DFT results

compound & symmetry & case & method & remark & result & experiment \\
\hline
TiSi$_{2}$O$_{6}$ & C2 & biaxial ε$_{∥}$ = +0.75%, (001) plane & GGA-PBE & - & volume 15.6 Å³ per atom & - \\
NbZrHf$_{2}$O$_{8}$ & C222 & - & MACE-MPA-0 (machine-learned potential) & - & shear modulus (Hill average) 43.10 GPa; Young's modulus (Hill average) 117.8 GPa; Poisson's ratio (Hill average) 0.367; longitudinal speed of sound in a polycrystal 5.610 km/s; transverse speed of sound in a polycrystal 2.571 km/s; elastic Debye temperature 356.2 K & - \\
SnCuAg$_{2}$ & Pmm2 & biaxial ε$_{∥}$ = +1.6%, (001) plane & GGA-PBEsol & - & volume 17.0 Å³ per atom & - \\
Se & P3121 & - & GGA-PBE & doubtful: it relaxed to a cell whose proportions differ from the given one's by over 8% & elastic constant C13 9.25 GPa; elastic constant C33 70.64 GPa; elastic constant C44 11.78 GPa; Poisson's ratio (Hill average) 0.224; longitudinal speed of sound in a polycrystal 2.018 km/s; transverse speed of sound in a polycrystal 1.203 km/s & C13 = 20.2 GPa (single crystal), C33 = 76.1 GPa (trigonal, single crystal, 298 K), C44 = 18.3 GPa (at room temperature, on a single crystal), Poisson's ratio = 0.27 (trigonal, isotropic value calculated from elastic data), longitudinal speed of sound = 3350 m/s (293 K); Se (amorphous): transverse speed of sound = 0.96 km/s (290 K) \\
ε-FeSi-type nickel monosilicide & - & uniaxial strain ∥ [111]: +3.6%, transverse dimensions constant & MACE-MPA-0 (machine-learned potential) & - & energy relative to the unstrained cell 11.21 meV/atom; uniaxial stress, positive in tension 8.374 GPa & - \\
Al$_{2}$GaInAs$_{2}$Sb$_{2}$ & C2 & - & GGA-PBE & - & volume 28.2 Å³ per atom & - \\
GaOs$_{2}$P & P2$_{1}$ & - & GGA-PBE & - & computed band gap 0.24 eV & - \\
HfSiC$_{2}$ & P6$_{3}$mc & - & PET-MAD-S 1.6 (machine-learned potential) & - & bulk modulus 161 GPa & - \\
GaS & P-6m2 & on the lattice of GaSe & GW (G₀W₀@PBE) & - & computed smallest direct gap 1.759 eV & unstrained GaS (phase not stated): smallest direct gap = 3.05 eV (single crystal, 77 K) \\
L12 Zn$_{3}$Mn & - & - & GGA-PBE & not the ground state & magnetic moment 0.69 μB per atom & - \\
FeSi-type ruthenium monosilicide & - & - & GW (G₀W₀@PBE) & doubtful: the step to a band edge, which was taken from another method's bands, may not hold here & computed smallest direct gap 0.508 eV & band gap = 0.31 eV (activated resistivity) \\
layered perovskite potassium tetrafluoronickelate(II) & - & - & GGA-PBEsol & not the ground state & density 3.404 g/cm³; mean distance to the nearest neighbour 2.173 Å; lattice constant a 4.002 Å; lattice constant c 12.96 Å; mean distance from the Ni site to its 6 nearest neighbours 1.999 Å & a = 4.006, c = 13.076 Å (tetragonal, X-ray powder diffraction) \\
ordered Sn$_{0.25}$Ge$_{0.75}$O$_{2}$ & Immm & +2.4% strain applied along the [010] axis & PBE+D3 & - & hole mass (harmonic mean over directions) 1.377 m_e & - \\
cubic potassium borohydride & F$\bar{4}$3m & -1% strain applied along the [110] axis & HSE06@PBE & - & computed smallest direct gap 7.660 eV & - \\
Al$_{2}$InSb$_{3}$ & P3m1 & under 1.5 GPa pressure & HSEsol & - & computed band gap 1.46 eV & - \\
ZnCo$_{6}$GeC$_{2}$ & P4/mmm & - & MACE-MPA-0 (machine-learned potential) & without LO-TO splitting & highest zone-center phonon 641 cm⁻¹ & - \\